{"compound": "H6Li2Pt", "space_group": "Fm-3m, no. 225", "system": "(111) slab, 7.6 Å thick film", "method": "GLLB-SC", "calculated smallest direct gap [eV]": 5.937}
{"compound": "CaScAuTe3", "space_group": "P21/m", "system": "(001) surface, 9.6 Å film", "method": "HSE06 hybrid DFT", "calculated smallest direct gap [eV]": 1.089}
{"compound": "Al2Ga2InP5", "space_group": "I-4m2, no. 119", "method": "HSE06 hybrid DFT", "calculated smallest direct gap [eV]": 2.082}
{"compound": "Ba2CaO6Se", "space_group": "Fm-3m, no. 225", "system": "(110) slab, 11.5 Å thick film", "method": "HSE06 hybrid DFT", "calculated smallest direct gap [eV]": 3.366}
{"compound": "As2GaIn2Sb", "space_group": "I-4m2, no. 119", "system": "(100) slab, 4.3 Å thick film", "method": "GW (G₀W₀@r2SCAN)", "calculated smallest direct gap [eV]": 2.013}
{"compound": "S2Sb6Se2Te5", "space_group": "C2/m, no. 12", "system": "atomically thin sheet, thickness 1 layer", "method": "HISS", "calculated smallest direct gap [eV]": 1.265}
{"compound": "Cs2SnTe4Zn2", "space_group": "C2/m, no. 12", "method": "N12-SX", "calculated smallest direct gap [eV]": 1.456}
{"compound": "Ruddlesden-Popper Ba2O4Zr", "space_group": "I4/mmm, no. 139", "system": "(100) slab, 6.3 Å thick film", "method": "HSE06 hybrid DFT", "calculated smallest direct gap [eV]": 3.498}
{"compound": "HfO6ScTa", "space_group": "P4_2nm, no. 102", "system": "(100) slab, 7.2 Å thick film", "method": "HSEsol", "calculated smallest direct gap [eV]": 5.116}
{"compound": "AgCdGaTe3", "space_group": "Cm, no. 8", "system": "(010) slab, 6.7 Å thick film", "method": "WC", "calculated smallest direct gap [eV]": 1.312}
{"compound": "KO3Ta", "space_group": "R-3, no. 148", "system": "(11-20) slab, 10.9 Å thick film", "expt.": "bulk KO3Ta (Pm-3m): smallest direct gap = 4.35 eV (single crystal, spectroscopic ellipsometry)", "method": "vdW-DF-C09", "calculated smallest direct gap [eV]": 4.492}
{"compound": "InAl4P5", "space_group": "I-4", "method": "HISS", "calculated smallest direct gap [eV]": 3.131}
{"compound": "anti-PbCl2-type Rb2Te", "system": "(010) slab, 11.0 Å thick film", "method": "DFT (PBEsol)", "calculated smallest direct gap [eV]": 1.610}
{"compound": "Cl6Fr2InSc", "space_group": "Fm-3m, no. 225", "system": "(110) slab, 15.4 Å thick film", "method": "DFT (PBEsol)", "calculated smallest direct gap [eV]": 2.638}
{"compound": "Li2NaSb", "space_group": "Fm-3m, no. 225", "method": "DFT (PBEsol)", "calculated smallest direct gap [eV]": 1.732}
{"compound": "CaClInO2", "space_group": "C2/m, no. 12", "method": "HSE06 hybrid DFT", "calculated smallest direct gap [eV]": 4.601}